First-principles data

Calculations on α-titanium(0001) surface (P6_3/mmc) (4.6-Å-thick slab) with MS2 yield an electron work function of 4.40 eV. Experiment gives it a work function of 4.45 eV ((0001) face).
With DFT (PBEsol), we obtain for a (010) slab of trisilver tetroxide (Ag3O4) (P2_1/c) (13.8-Å-thick slab) an electron work function of 6.14 eV.
Calculations on a (010) film of PdNiSi2 (about 11 Å thick (on the ordered crystal's own axes), with Ge for the outermost Si) with DFT (PBE) yield an electron work function of 4.54 eV.
Calculations on the (10-10) surface of TaN (P-62m) (7.5 Å film) with DFT (PBE) yield an electron work function of 4.38 eV. Measurements on TaN (phase not stated) find a work function of 4.3 eV (film, approximate, gate metal).
With DFT (PBE), we obtain for the (100) surface of SnPtTe4 (C2/m) (10.9 Å film) an electron work function of 4.41 eV.
With rev-vdW-DF2, we obtain for a (111) slab of metallic rhodium (Rh) (4.4-Å-thick slab) an electron work function of 5.44 eV. Experimentally, it has a work function of 5.6 eV ((111) face).
Calculations on a (010) slab of titanium monosilicide (TiSi) (Cmmm) (8.4-Å-thick slab) with AM05 yield an electron work function of 3.28 eV.
Calculations on a 2D sheet of WTaS4 with SCAN yield an electron work function of 6.02 eV.
Calculations on NiCoB(110) surface (Fmmm) (5.3-Å-thick slab) with DFT (PBEsol) yield an electron work function of 4.86 eV.
With DFT (PBEsol), we obtain for a (11-20) surface slab of molybdenum diboride (MoB2) (about 11 Å thick, with chromium in place of the outermost molybdenum) an electron work function of 5.59 eV.
With DFT (PBE), we obtain for Ni2HfSi2(100) surface (I4/mmm) (3.8-Å-thick slab) an electron work function of 4.41 eV.
Calculations on a sheet of BiSbTa2Se8 with DFT (PBEsol) yield an electron work function of 5.44 eV.